Calculated properties

SrAuGa2Sn in Imm2 was studied in DFT-LDA (remark: doubtful: it includes the strain energy of another functional's geometry), where its E_f equals -0.5 eV atom⁻¹.
Fe8S4Te3Se in I4mm was studied in r2SCAN+D3(BJ), where its mean density of states in a window of roughly ±0.4 eV centred on EF equals 0.682 states/eV per atom and its ΔE_mix vs. P4mm Fe2SSe and P4mm Fe2STe equals 1.229 meV/atom.
A neutral He interstitial in K2AgCuF6 in I4/mmm (30-atom cell, from the pure elements) was studied in PET-OMat-S (machine-learned potential), where its formation energy E_f equals 0.8 eV.
Within HSE06 hybrid DFT, vanadium replacing Zn in ZnMoO4 in P2/c (substitution level 1/4) (remark: doubtful: it includes the strain energy of another functional's geometry) is found to have an energy of substitution of -2.2 eV.
V2Sn3Te10 in C2/m was studied in BLYP, where its net spin moment equals 0.1 μB per atom.
Within GGA-PBEsol, the (110) facet of Y3ScAl4 in P4/mmm (film thickness 9.9 Å) is found to have a γ_surf of 1.2 J m-2.
Within GGA-PBEsol, the point defect Ga_Ta⁰ in TaPd9Ga2 in P4/mmm (48-atom host supercell) is found to have a mean density of states in a window of roughly ±0.4 eV centred on EF of 0.574 states/eV per atom.
Ca6Mg2O in Fm-3m was studied in HSE06 hybrid DFT (remark: doubtful: it includes the strain energy of another functional's geometry), where its E_f equals -0.6 eV atom⁻¹.
Within GGA-PBEsol, the (100) facet of GaI2 in C2 (film thickness 12.4 Å) is found to have an E_vac − E_CBM of 4.0 eV.
A two-dimensional crystal of CoCl3 in R-3 (3-layer stack) was studied in HSE06 hybrid DFT, where its E_vac − E_CBM equals 4.9 eV.
Within HSE06 hybrid DFT, a (101) slab of Fe3Pt2Pd (thickness ≈ 10 Å, indexed as {301} in the underlying tetragonal cell, Mn substituted for the outermost Pt) is found to have a calculated bandgap of 0.0 eV.
Experiment gives undoped PbSnS2 (Pnma) an optical gap of 1.05 eV. A neutral Pb vacancy in PbSnS2 in P-1 (32-atom cell) was studied in HSE06 hybrid DFT (remark: doubtful: the cells may differ in a second way, such as a distortion that only some of them made, so their differences needn't come from the stated change), where its calculated max. energy gap near EF equals 0.560 eV and its calculated highest occupied to lowest unoccupied eigenvalue gap equals 0.560 eV.
The point defect Sb_Co⁰ in filled skutterudite Co4SnSb12 (34-atom host supercell) was studied in optB86b-vdW, where its mean density of states in a window of roughly ±0.4 eV centred on EF equals 0.447 states/eV per atom.
Li3PSe4 in Pmn21 was studied in SOGGA, where its E_f equals -0.7 eV atom⁻¹.
Within SevenNet-l3i5 (machine-learned potential), Re substituting for Mg in AlB2-type MgB2 in P6/mmm (1 in 24) is found to have an energy of substitution of -1.3 eV.
Co2Pt4AuCu in P4mm was studied in EAM (force field), where its Hill shear modulus equals 51.46 GPa, its polycrystalline Young's modulus (Hill) equals 142.9 GPa, its elastic stiffness c11 equals 327.4 GPa, its elastic stiffness c12 equals 167.9 GPa, its elastic stiffness c13 equals 195.3 GPa and its elastic stiffness c33 equals 208.5 GPa.
Within GGA-PBEsol, the point defect Pd_Ni (site 2 of 2) in MgNi2AsO6 in R3 (substitution level 1/8) is found to have a mean density of states in a window of roughly ±0.4 eV centred on EF of 0.232 states/eV per atom, a spin polarisation near the Fermi level of 49.69 %, a cell spin magnetic moment of 11.99 Bohr magnetons and a maximum site-projected spin moment of 1.386 Bohr magnetons.
AuPb3 in I-42m was studied in DFT-LDA, where its mean density of states in a window of roughly ±0.4 eV centred on EF equals 0.465 states/eV per atom.
CoPt2Ni2 in R3m was studied in MACE-MPA-0 (machine-learned potential), where its atomic volume equals 13 Å3/atom.
The (110) facet of ZrMoO4 in I41/amd (film thickness 3.5 Å) was studied in HSE06 hybrid DFT, where its maximum site-projected spin moment equals 1.252 Bohr magnetons.
Within HISS, the (100) facet of Tl2PtCl5Br in I4mm (film thickness 6.9 Å) is found to have a calculated lowest direct bandgap of 3.594 eV.
Within r2SCAN meta-GGA, the point defect Si_Pd in δ-Pd2Al3 in P-3m1 (substitution level 1/18) is found to have an energy of substitution of 2.6 eV.
As measured, La2CoMnO6 (P21/c) has a saturation moment per atom of 0.568 μB (powder, 5 K, vibrating-sample magnetometry at 5 T). Within r2SCAN+rVV10, rhombohedral La2CoMnO6 is found to have a net spin moment of 0.6 μB per atom.
Y3Ag2Ga in P4/mmm was studied in SCAN+rVV10, where its mean density of states in a window of roughly ±0.4 eV centred on EF equals 0.599 states/eV per atom.